Calculations on Pd₃Pt₂CoMn₂ in Amm2 with PBEsol yield a volume per atom of 14 Å³ per atom.
Calculations on In₅Sb₃S in P6₃/mcm with PBEsol yield a DOS within ~0.4 eV of EF of 0.466 states/eV per atom.
With LDA, we obtain for Cs₃SbBr₆ in Fm3̄m a calculated E_gap of 2.7 eV.
Calculations on Ti3Te4 in C2/m (on the lattice of Ga3Te4) with PBEsol yield a net magnetic moment μ of 0.5 μ_B/atom.
Calculations on a sheet of Ge2S3Te with r²SCAN+rVV10 yield a workfunction of 5.4 eV.
With PBEsol, we obtain for Zr2TiPd2Ni2As4 in Pm (+1.5% biaxial strain in the (001) plane) a volume per atom of 17 Å³ per atom.
With SevenNet-0 (machine-learned potential), we obtain for VSi₄C₄Sn in Cm a lowest optical phonon frequency at Γ (imaginary shown as negative) of 100.8 cm-1.
With OFR2, we obtain for stannite copper zinc germanium selenide in I4̄2m (ε_biax = +1% in the (100) plane) a strain energy per atom of 0.736 meV/atom and a mean in-plane normal stress in the tension-positive convention of 0.771 GPa.
With LDA, we obtain for C₈H₈OS₂ in P1̄ (ε_biax = +1% in the (001) plane) an effective mass of electrons of 5.01 m0.
Calculations on CGe13Si2 in P3m1 (+2% biaxial strain in the (0001) plane, other dimensions held) with HSE06 yield a calculated E_gap of 0.0 eV.
Calculations on SnMgSe₂ in P6̄m2 with LDA yield a ΔHf of -0.7 eV/atom.
Calculations on Rb2NaNF6 in Fm-3m with PBEsol yield a volume per atom of 14 Å³ per atom.
Calculations on FeRh4AuGa2 in P4/mmm (+3% biaxial strain in the (001) plane, other dimensions held) with LDA yield a strain energy per atom of 32.45 meV/atom and a mean in-plane normal stress in the tension-positive convention of 11.87 GPa.
Calculations on delafossite CoPdO₂ in R3̄m (-1% axial strain in the [0001] direction) with MACE-MPA-0 (machine-learned potential) yield a strain energy per atom of 0.886 meV/atom and a stress along the uniaxial loading direction (positive for tension) of -2.693 GPa.
With OFR2, we obtain for Pt₃Ni in P4/mmm (remark: not the ground state) a net magnetic moment μ of 0.4 μ_B/atom.
With r2SCAN, we obtain for GaZnPdPt in P4mm a bulk modulus B0 of 177 GPa.
With PBEsol, we obtain for RhMgCa₂O₆ in R3̄ (ε_biax = -3.6% in the (0001) plane) (remark: not the ground state; doubtful) a strain energy per atom of 27.03 meV/atom and a mean in-plane normal stress in the tension-positive convention of -10.59 GPa.
With r2SCAN, we obtain for ScHf₂N in P6₃/mmc (ε_biax = -1.5% in the (101̄0) plane) a volume per atom of 17 Å³ per atom.
Calculations on Zr2Ti2Si3GeTe4 in C2 with PET-MAD-S 1.6 (machine-learned potential) (remark: doubtful: it relaxed to a cell whose proportions differ from the given one's by over 8%) yield a volume per atom of 22 Å³ per atom.
With MACE-MPA-0 (machine-learned potential), we obtain for CoFeCu₈ in Cmmm a volume per atom of 12 Å³ per atom.
Calculations on Pb₇Nb₁₀ in P3̄1m with r2SCAN yield an elastic stiffness c33 of 134.4 GPa, an elastic stiffness c44 of 50.15 GPa, a Hill-averaged Poisson ratio of 0.329, a polycrystalline longitudinal sound velocity of 3.920 km/s, an aggregate shear-wave velocity VS of 1.981 km/s and a θD^el of 238.9 K.
Calculations on BiNiO3 in R3m (on the lattice of BiFeO3) with optB88-vdW yield a DOS within ~0.2 eV of EF of 0.554 states/eV per atom, a spin polarization near the Fermi level of -26.67 % and a maximum spin magnetic moment on a single atom of 0.286 μ_B. As measured, unstrained BiNiO3 (P-1) has an ordered moment of 1.76 μB (for Ni, 5 K, neutron powder diffraction).
Calculations on Zn₃HgSTe₃ in R3m with HSE06 yield a unit-cell edge length a of 4.295 angstrom, a length of lattice vector c of 42.27 angstrom, a theoretical density of 5.986 g/cm3 and an average nearest-neighbor distance ⟨dNN⟩ of 2.572 angstrom.
With PET-MAD-S 1.6+D3(BJ) (machine-learned potential), we obtain for As₂S₂Se in R3̄m ((0001) biaxial strain, ε∥ = +1.5%, ε⊥ = 0) a strain energy per atom of 4.051 meV/atom and a mean in-plane normal stress in the tension-positive convention of 1.972 GPa.
With vdW-DF2, we obtain for Co₃W in P4/mmm a net magnetic moment μ of 0.9 μ_B/atom.
Calculations on Zr₂HfN₂ in Immm with PET-OMAD-S (machine-learned potential) (remark: without LO-TO splitting) yield a highest-frequency Γ mode without LO–TO splitting of 550 cm-1.
With PBEsol, we obtain for Mg₄Au₄Pt in I4/mmm (lattice parameters set to PtAu₄Ag₄ values) a DOS within ~0.2 eV of EF of 0.367 states/eV per atom.
With HSE06, we obtain for Cs2YbBrCl3 in Cmmm (remark: 4f levels left out) a calculated E_gap of 6.0 eV.
Calculations on ZnLi₄Hf in F4̄3m with PBEsol yield a volume per atom of 16 Å³ per atom.
With r2SCAN, we obtain for lithium trisilicate (Li₂Si₃O₇) in Pbcm (under uniaxial strain of +1.6% in the [100] direction, other dimensions fixed) (remark: doubtful) a directionally averaged hole effective mass (harmonic mean) of 4.537 m0.
With HSE06, we obtain for NiMnSb₂ in P3̄m1 (remark: not the ground state) a ΔHf of -0.3 eV/atom.
Calculations on CsY5S8 in C2/m with HSE06 (remark: doubtful: it includes the strain energy of another functional's geometry) yield a ΔHf of -2.3 eV/atom.